Computed values

monoclinic CaAl₂F₈ (space group C2/m) was studied in DFT-r2SCAN, where its magnetization M equals 0.00 Bohr magnetons per atom.
Within r²SCAN+U, orthorhombic SrCuMn₂O₅ (space group P2₁2₁2₁) is found to have a calculated direct band gap of 1.43 eV.
orthorhombic SmGdCrNiSi₄ (space group Pmmn) was studied in DFT-r2SCAN, where its ρ_calc equals 6.36 g cm⁻³, its signed distance to the hull of all other phases (positive above) equals 5 meV atom⁻¹ and its electronic DOS g(E_F) equals 0.27 per eV per atom.
Ni4RhTaO8 (space group Immm) was studied in r²SCAN+U, where its modulus of rigidity equals 66 GPa and its E-modulus equals 170 GPa.
Within DFT-r2SCAN, baddeleyite-type TiO2 (space group P21/c) is found to have a ρ_calc of 4.57 g cm⁻³, a signed distance to the hull of all other phases (positive above) of 41 meV atom⁻¹ and an E_coh per atom of 6.74 eV/atom. As measured, it has a density of 4.72 g/cm³ (akaogiite). As measured, TiO2 (phase not stated) has a cohesive energy of 6.59 eV per atom (total bonding energy per mole of formula units).
monoclinic AgCoF₅ (space group C2/c) was studied in r²SCAN+U, where its ρ_calc equals 4.54 g cm⁻³ and its signed distance to the hull of all other phases (positive above) equals 5 meV atom⁻¹.
Within DFT-r2SCAN, monoclinic AuInHfF₆ (space group P2₁/c) is found to have a heat of formation of -3.07 eV/atom.
Within r²SCAN+rVV10, triclinic ScCrTaO₇ (space group P1) is found to have a ρ_calc of 5.08 g cm⁻³, a signed distance to the hull of all other phases (positive above) of 24 meV atom⁻¹ and an E_coh per atom of 6.40 eV/atom.
Within DFT-r2SCAN, rhombohedral RbNbO₃ (space group R3m) is found to have a mean atomic volume of 13.7 A^3/atom. In the lab, RbNbO3 (P-1) shows a volume of 17.24 Å³/atom (diffraction).
Within r²SCAN+U, the (111) face of cubic Mo₂O₃ (space group Ia-3) is found to have a surface energy per unit area of 1.24 J m-2.
monoclinic LuVBi₂ (space group C2/m) was studied in r²SCAN+rVV10, where its largest atom-resolved magnetic moment equals 2.39 Bohr magnetons, its magnetisation μ_0M equals 0.00 T, its abs((N_↑ − N_↓)/(N_↑ + N_↓)) at E_F equals 0.00 % and its energy of the lowest non-ferromagnetic order relative to the ferromagnetic state equals -127 meV per magnetic atom.
Within the RPA on formation and cohesion (on r²SCAN's orbitals), orthorhombic Ta₂Ru₃ (space group Pnma) is found to have a formation energy from exact exchange plus RPA correlation (EXX+RPA) of -0.39 eV/atom and a RPA cohesive energy of 7.57 eV/atom.
Within DFT-r2SCAN, monoclinic LiSm₂YTe₅ (space group C2/m) is found to have a mean atomic volume of 33.4 A^3/atom.
orthorhombic CoNb₄SiTe₄ (space group Ibam) (double counting: fixed, bands: pbesol, kelvin: 600) was studied in PBEsol+DMFT at 600 K with a fixed double counting, paramagnetic, where its charge gap of the paramagnetic DMFT solution equals 0.0 eV, its mass renormalisation factor within DMFT equals 1.69, its DMFT Sommerfeld coefficient C_el/T per formula unit equals 15.9 mJ/(mol K²), its DMFT long-time local moment along one axis in the paramagnetic state, maximum over sites equals 0.72 Bohr magnetons and its largest instantaneous local magnetic moment along one axis from DMFT equals 1.73 Bohr magnetons.
Within PBE0, lammerite (Cu₃(AsO₄)₂) (space group P2₁/c) is found to have a magnetization M of 0.00 Bohr magnetons per atom.
Within DFT-PBEsol, monoclinic ZrTaCo₂ (space group P2₁/m) is found to have a heat of formation of -0.30 eV/atom.